{"compound": "ZrTiSi2", "space_group": "Pmm2", "system": "at 9 GPa", "method": "PBEsol", "density of states within about 0.4 eV of the Fermi level [states/eV per atom]": 0.521}
{"compound": "Y10CdAg", "space_group": "Cmmm", "method": "PBEsol", "density of states within about 0.4 eV of the Fermi level [states/eV per atom]": 1.405, "energy relative to the I4/mmm order [meV/atom]": -0.772}
{"compound": "NiAs-type TiTe", "space_group": "P63/mmc", "method": "N12", "density of states within about 0.2 eV of the Fermi level [states/eV per atom]": 0.554, "mean Fermi velocity [10⁵ m/s]": 2.191}
{"compound": "C4H4GaI3N2", "space_group": "P-1", "system": "+0.8% biaxial strain in the (001) plane", "method": "HSE06+D3(BJ)", "remark": "doubtful", "mean electron mass [m_e]": 5.02}
{"compound": "C6I2N4Te2", "space_group": "P21/c", "system": "6 GPa", "method": "r²SCAN+D3(BJ)", "volume [Å³/atom]": 14.3}
{"compound": "rubidium lanthanum rhenium nitride (Rb2LaReN4)", "space_group": "I-4", "system": "0.5 GPa", "method": "HSE06", "remark": "doubtful: two programs disagree under PBEsol", "shortest distance from N to its first shell of neighbours [Å]": 1.816, "longest distance from N to its first shell of neighbours [Å]": 1.816}
{"compound": "InGaSb2", "space_group": "P3m1", "method": "vdW-DF2", "remark": "without LO-TO splitting", "top optical phonon [cm-1]": 173}
{"compound": "intermetallic TiPt2Al5", "space_group": "I4/mmm", "system": "-1.2% [100] uniaxial strain", "method": "PBEsol", "density of states within about 0.2 eV of the Fermi level [states/eV per atom]": 0.305, "energy relative to the unstrained cell [meV/atom]": 1.187, "uniaxial stress, positive in tension [GPa]": -2.178}
{"compound": "Hf2SnS5Se", "space_group": "P3m1", "method": "PET-OMat-S+D3(BJ) (machine-learned potential)", "energy of formation [eV/atom]": -1.26}
{"compound": "rhodium boride (Rh2B3)", "space_group": "P63/mmc", "method": "MS-B86bl", "density of states within about 0.2 eV of the Fermi level [states/eV per atom]": 0.432}
{"compound": "barium gold nitride (Ba2AuN)", "space_group": "Cmcm", "system": "under biaxial strain of -2% in the (001) plane", "method": "r²SCAN", "energy relative to the unstrained cell [meV/atom]": 6.091, "mean in-plane stress, positive in tension [GPa]": -1.803}
{"compound": "Ni12AlAgCu2", "space_group": "P-1", "method": "r²SCAN", "net moment [μB/atom]": 0.42}
{"compound": "intermetallic Ag4In3", "space_group": "I4/mmm", "method": "PBEsol", "volume [Å³/atom]": 19.4}
{"compound": "Fr2TiH6", "space_group": "P-3m1", "method": "RS-DDH", "calculated band gap [eV]": 3.80}
{"compound": "intermetallic HfMn2Ga4", "space_group": "Immm", "method": "r²SCAN", "density of states within about 0.2 eV of the Fermi level [states/eV per atom]": 0.453, "spin polarisation near the Fermi level [%]": -29.92, "largest spin moment on one atom [μB]": 3.700}
{"compound": "HfZrTi2Mn2Ru2", "space_group": "P-4m2", "method": "SevenNet-l3i5 (machine-learned potential)", "volume [Å³/atom]": 15.5}
{"compound": "WAl4", "space_group": "I4/m", "method": "HSE06", "density of states within about 0.2 eV of the Fermi level [states/eV per atom]": 0.378}
{"compound": "intermetallic Pt2Ni3Pb4", "space_group": "P3m1", "system": "3 GPa", "method": "HSE06", "density of states within about 0.2 eV of the Fermi level [states/eV per atom]": 0.361}
{"compound": "indium chromium oxide (In2CrO6)", "space_group": "I-42m", "method": "PBEsol", "bulk modulus [GPa]": 148}
{"compound": "lanthanum scandium aluminum oxide (La2ScAlO6)", "space_group": "I4/m", "method": "HSE06", "calculated smallest direct gap [eV]": 4.932}
{"compound": "intermetallic CoNi3Al2", "space_group": "P4mm", "method": "LDA (VWN)", "net moment [μB/atom]": 0.07}
{"compound": "double perovskite Sr2AlNbO6", "system": "under biaxial strain of +0.75% in the (111) plane", "method": "BEEF-vdW", "remark": "doubtful: the result may have an error that comes from the set-up or the analysis", "mean electron mass [m_e]": 0.99}
{"compound": "AlIn2N2P", "space_group": "P3m1", "method": "r²SCAN", "remark": "doubtful: the result may have an error that comes from the set-up or the analysis", "mean distance from the In site to its first shell of neighbours [Å]": 2.250}
{"compound": "CaIrO3-type Ga2O3", "experiment": "Ga2O3 (C2/m): volume 10.44 Å³/atom (273 K, diffraction)", "method": "GFN1-xTB (tight binding)", "volume [Å³/atom]": 10.3}
{"compound": "GaAlBAs3", "space_group": "Cm", "system": "constrained to the GaAlBP3 lattice", "method": "PBEsol", "elastic Debye temperature [K]": 415.4}
{"compound": "tin germanide (SnGe11)", "space_group": "C222", "method": "PET-OMat-S (machine-learned potential)", "elastic Debye temperature [K]": 305.7}
{"compound": "Co3P", "space_group": "I-4", "system": "on the lattice of Mn3P", "method": "PBEsol", "mean distance to the nearest neighbour [Å]": 2.203, "mean distance from the Co site to its first shell of neighbours [Å]": 2.516}
{"compound": "hcp Ru", "space_group": "P63/mmc", "system": "+1.6% biaxial strain in the (0001) plane", "experiment": "unstrained Ru (P63/mmc): volume 13.55 Å³/atom (diffraction)", "method": "HSE06", "volume [Å³/atom]": 13.5}
{"compound": "titanium antimonide (Ti2Sb)", "space_group": "P63/mmc", "method": "PBEsol", "density of states within about 0.2 eV of the Fermi level [states/eV per atom]": 1.283}
{"compound": "ordered Ta0.5Nb0.5Ni2", "space_group": "P-3m1", "method": "r²SCAN", "density of states within about 0.4 eV of the Fermi level [states/eV per atom]": 1.239}
{"compound": "TlSe-type In0.5Ga0.5Se", "space_group": "I4/mcm", "system": "under biaxial strain of +3.6% in the (001) plane", "method": "HSEsol+SOC", "energy relative to the unstrained cell [meV/atom]": 11.66, "mean in-plane stress, positive in tension [GPa]": 1.952}
{"compound": "calcium magnesium sulfide (CaMg2S3)", "space_group": "Immm", "method": "HSE06", "calculated band gap [eV]": 4.12}